SevenNet-0 (machine-learned potential) predicts that TiCoNiSi6 (space group P3m1) (remark: without LO-TO splitting) has a highest-frequency Γ mode without LO–TO splitting of 419 cm^-1.
DFT (PBE) predicts that Co3NiSi8 (space group I4/mmm) (+0.75% uniaxial deformation along [110]) has an a of 5.388 Å, a unit-cell parameter c of 10.70 Å, a density of 4.919 g/cc, a mean distance to the closest neighbouring atom of 2.321 Å, a shortest bond length from Co to its first coordination sphere of 2.318 Å and a distance from Co to its farthest first-shell neighbor of 2.324 Å.
SevenNet-0 (machine-learned potential) predicts that AlYO3 (space group P3m1) (remark: without LO-TO splitting) has a highest-frequency Γ mode without LO–TO splitting of 777 cm^-1.
PBE+U gives Cu3Co3WO8 (space group R-3m) a magnetic moment per atom of 0.53 μB/atom.
rigid-ion Morse (force field) predicts that octalithium stannate (space group P63cm) has an atomic volume of 10.1 Å³ per atom. Experimentally, Li8SnO6 (R-3) has a volume of 8.77 Å³/atom (diffraction).
PW91 predicts that Ag9InSnBi (space group P3m1) (remark: doubtful: it includes the strain energy of another functional's geometry) has a ΔE_f of 0.02 eV per atom.
EAM (force field) predicts that Fe4PtNi3 (space group C2/m) ((001)-plane biaxial strain: +0.5%) has an atomic volume of 11.5 Å³ per atom.
DFT (PBE) predicts that Pb3Ti2SnO9 (space group P4mm) ((001)-plane biaxial strain: -1.5%) (remark: doubtful: it includes the strain energy of another functional's geometry) has an E_strain of -8.698 meV atom⁻¹.
PET-MAD-S 1.6 (machine-learned potential) predicts that Ag3AuCu2Sn2 (space group Pm) ((010)-plane biaxial strain: +3%) has an atomic volume of 17.9 Å³ per atom.
PBE+U gives Mn4FeVO8 (space group C2/m) a magnetic moment per atom of 0.29 μB/atom.
GW (G0W0@PBE) predicts that Zn2SSe (space group P-4m2) (+2.4% axial strain along [001] at fixed cross-section) has a calculated direct band gap of 2.280 eV.
DFT (PBEsol) predicts that Ta3W2C5 (space group C2/m) has a ΔE_f of -0.34 eV per atom.
r2SCAN meta-GGA gives zirconium oxysulfide (space group F-43m) a hole effective mass (harmonic mean over directions) of 0.547 mₑ.
rev-vdW-DF2 predicts that PbCuTiO4 (space group I4mm) has a ΔE_f of -1.69 eV per atom.
DFT (PBE) gives iron vanadate (space group Cmmm) (pressure: 15 GPa) a DOS within ~0.2 eV of E_F of 0.627 states/eV per atom, a near-E_F spin polarization of -69.53 % and a maximum local spin moment of 1.411 μ_B. As measured, FeVO4 (P-1) at ambient pressure has an ordered moment of 4.51 μB (for Fe, the largest of three sites, along the ellipse's major axis, at 2 K, by neutron diffraction).
PBEsol0 gives monoclinic rubidium molybdate (+2.25% axial strain along [100] at fixed cross-section) (remark: doubtful: it includes the strain energy of another functional's geometry) an E_strain of 1.695 meV atom⁻¹.
DFT (PBE) predicts that karrooite (magnesium dititanate) ((001)-plane biaxial strain: +1%) has an atomic volume of 11.8 Å³ per atom. As measured, unstrained MgTi2O5 (Cmcm) has a volume of 11.37 Å³/atom (diffraction).
DFT (PBE) predicts that aluminum antimonide (space group Pmmn) ((100)-plane biaxial strain: -0.8%) (remark: without LO-TO splitting) has a highest-frequency Γ mode without LO–TO splitting of 214 cm^-1. As measured, unstrained AlSb (F-43m) has a highest zone-centre phonon of 319 cm⁻¹ (infrared reststrahlen reflectivity).
MACE-MPA-0 (machine-learned potential) gives Ni4GeSi3 (space group R3) (-0.5% biaxial strain in the (0001) plane) an E_strain of 0.428 meV atom⁻¹ and an average in-plane stress (σ_xx + σ_yy)/2 (tensile > 0) of -1.187 GPa.
PET-OMAD-S (machine-learned potential) predicts that Ag2BiPS4 (space group C2/m) has a ΔE_f of -0.11 eV per atom.
DFT (PBE) gives WMoSe2Te2 (space group Pm) (shear strain of +3.6% between the [100] and [010] directions) a DOS within ~0.4 eV of E_F of 0.306 states/eV per atom.
DFT (PBEsol) predicts that CoNiGeSi (space group Pmc21) has a distance from Ge to its farthest first-shell neighbor of 2.693 Å.
DFT (PBEsol) predicts that lutetium niobate (space group P-4m2) (using the ScNbO4 cell parameters) (remark: doubtful) has a conduction-band effective mass of 0.56 mₑ.
DFT (PBE) predicts that TiN (space group P63/mmc) (remark: doubtful) has a ⟨v_F⟩ of 3.705 10⁵ m/s.
DFT (PBEsol) gives Sr2PbTiO6 (space group I4/m) an atomic volume of 13.1 Å³ per atom.
r²SCAN+rVV10 gives Ca2ScVO6 (space group I4/m) a calculated direct band gap of 1.960 eV.
DFT (PBEsol) gives HfMoSi (space group Ima2) a ΔE_f of -0.59 eV per atom.
DFT (PBE) gives InSbPAs (space group Pmm2) a DOS within ~0.2 eV of E_F of 0.195 states/eV per atom.
GW (G0W0@PBE) predicts that B1 cesium hydride has a calculated band gap of 4.33 eV. Experiment gives it a band gap of 4.4 eV (at zero pressure).
optB88-vdW predicts that WSTe (space group R3m) (+0.5% biaxial strain in the (0001) plane) (remark: without LO-TO splitting) has a highest-frequency Γ mode without LO–TO splitting of 379 cm^-1.
rev-vdW-DF2 predicts that MgGeTe3 (space group Pm) has an a of 10.00 Å, a length of lattice vector b of 4.327 Å, a unit-cell parameter c of 13.88 Å, a density of 5.305 g/cc, a mean distance to the closest neighbouring atom of 2.828 Å and a ∠(a, c) of the conventional cell of 90.71 °.
rigid-ion Morse (force field) gives MgZnO2 (space group P3m1) an atomic volume of 11.8 Å³ per atom.